{"compound": "hexagonal AlYCO", "space_group": "P63mc, No. 186", "system": "(11-20) face, t_film = 5.1 Å", "method": "N12-SX", "calculated energy band gap [eV]": 1.37}
{"compound": "monoclinic SbTeBr", "space_group": "C2/m, No. 12", "method": "HSE06+D3(BJ)", "calculated maximum bandgap in the neighbourhood of the Fermi energy [eV]": 1.189, "calculated HOMO-LUMO gap [eV]": 1.189}
{"compound": "monoclinic PtSeTe", "space_group": "P21/m, No. 11", "system": "neutral Pt_Se defect, 24-atom supercell", "method": "PBEsol", "mean outward relaxation of the nearest neighbours around the defect [Å]": -0.037, "maximum change in position of a host atom [Å]": 0.385}
{"compound": "hexagonal Al3IrTa2", "space_group": "P63/mmc, No. 194", "system": "neutral V_Ir defect, vs. pure elements, 36 atoms/cell", "method": "r2SCAN", "ΔE_f [eV]": 3.53}
{"compound": "MoZrTi2Te8", "system": "2D sheet", "method": "mBEEF", "density of electronic states g(E) within roughly 0.4 eV on either side of the Fermi level [states/eV per atom]": 0.328, "electron spin polarization in an energy window around E_F [%]": 18.13, "max. atomic spin moment m_s [μB]": 1.987}
{"compound": "orthorhombic Ga3Pt4Ba2Sb", "space_group": "C222, No. 21", "system": "La_Ba defect, 1 out of 6", "method": "WC", "density of electronic states g(E) within roughly 0.4 eV on either side of the Fermi level [states/eV per atom]": 0.424}
{"compound": "Al4CoY2Ge2", "system": "film, in (001) orientation,, about 10 Å thick, orientation given in the ordered crystal's axes, with lanthanum in place of the outermost yttrium", "method": "PBEsol", "density of electronic states g(E) within roughly 0.2 eV on either side of the Fermi level [states/eV per atom]": 0.620}
{"compound": "monoclinic Ag3CuLi4Sr4O8", "space_group": "Pm, No. 6", "method": "HSE06", "theoretical density [g/cm³]": 4.909, "mean NN distance [Å]": 2.016, "a-axis lattice constant [Å]": 5.382, "lattice parameter b [Å]": 5.511, "c [Å]": 10.19, "interaxial angle β in the conventional cell [°]": 90.24}
{"compound": "cubic InIrZrMg", "space_group": "F-43m, No. 216", "system": "(110) face, t_film = 4.6 Å", "method": "PBEsol", "electron work function [eV]": 3.85}
{"compound": "monoclinic AuBaSbSe3", "space_group": "P21/m, No. 11", "method": "PET-MAD-S 1.6 (machine-learned potential)", "G_Hill [GPa]": 17.77, "E_Hill [GPa]": 45.87, "VRH Poisson's ratio": 0.290, "longitudinal sound velocity v_l (polycrystalline) [km s⁻¹]": 2.970, "polycrystalline transverse sound velocity [km s⁻¹]": 1.614, "Θ_D (elastic) [K]": 176.3}
{"compound": "monoclinic Ga3InAs2Sb2", "space_group": "Cm, No. 8", "method": "PET-OMat-S (machine-learned potential)", "G_Hill [GPa]": 28.57, "E_Hill [GPa]": 71.50, "VRH Poisson's ratio": 0.251, "theoretical Vickers hardness (H_v, empirical model) [GPa]": 4.314}
{"compound": "MnS2O6F2", "space_group": "P-3", "method": "r²SCAN+rVV10", "magnetic moment [Bohr magnetons per atom]": 0.45}
{"compound": "RhKF6", "system": "film, in (11-20) orientation,, ≈8 Å thick, F → Cl substitution at the outermost F sites", "method": "PBEsol", "CBM depth below vacuum [eV]": 6.50}
{"compound": "InGa3BP5", "space_group": "R3m", "system": "(11-20) surface, 3.8 Å film", "method": "PBEsol", "calculated energy band gap [eV]": 1.55}
{"compound": "RbScTe2", "space_group": "R-3m", "system": "(11-20) surface, 6.4 Å film", "method": "HSE06", "calculated energy band gap [eV]": 1.65}
{"compound": "monoclinic ordered CdS0.75Te0.25", "space_group": "Cm, No. 8", "system": "(010) face, t_film = 8.5 Å", "method": "HISS+SOC", "valence band maximum below the vacuum level [eV]": 6.53}
{"compound": "rhombohedral NiCoTaSi3", "space_group": "R3m, No. 160", "method": "PBEsol", "minimum optical phonon frequency ω_min at the Γ point (imaginary modes negative) [cm-1]": 127.0}
{"compound": "tetragonal Cr4Mo", "space_group": "I4/m, No. 87", "system": "(101) face, t_film = 10.6 Å", "method": "r2SCAN", "γ_surf [J/m²]": 3.59}
{"compound": "DyNbO4", "space_group": "C2/c", "system": "(010) surface, 10.9 Å film", "method": "HSE06", "remark": "doubtful: the k-points may have missed a band edge, or a crossing of bands", "calculated energy band gap [eV]": 4.96, "experimental value": "bulk DyNbO4 (monoclinic fergusonite, C2/c): band gap 4.93 eV (powder, UV-vis diffuse reflectance)"}
{"compound": "Ge3SSeTe", "space_group": "Cm", "method": "rev-vdW-DF2", "conduction-band effective mass [mₑ]": 0.16}
{"compound": "monoclinic Ge3Si2C", "space_group": "Cm, No. 8", "method": "HSE06", "density of electronic states g(E) within roughly 0.4 eV on either side of the Fermi level [states/eV per atom]": 0.035}
{"compound": "monoclinic PoHgSe2", "space_group": "C2/m, No. 12", "system": "2D sheet, number of layers: 1", "method": "LDA", "CBM depth below vacuum [eV]": 4.20}
{"compound": "orthorhombic Cs2S", "space_group": "Pnma, No. 62", "system": "(110) face, t_film = 13.5 Å", "method": "PBEsol", "CBM depth below vacuum [eV]": 0.97}
{"compound": "orthorhombic AuTa4", "space_group": "Fmmm, No. 69", "system": "(001) face, t_film = 11.3 Å", "method": "BEEF-vdW", "density of electronic states g(E) within roughly 0.2 eV on either side of the Fermi level [states/eV per atom]": 0.897}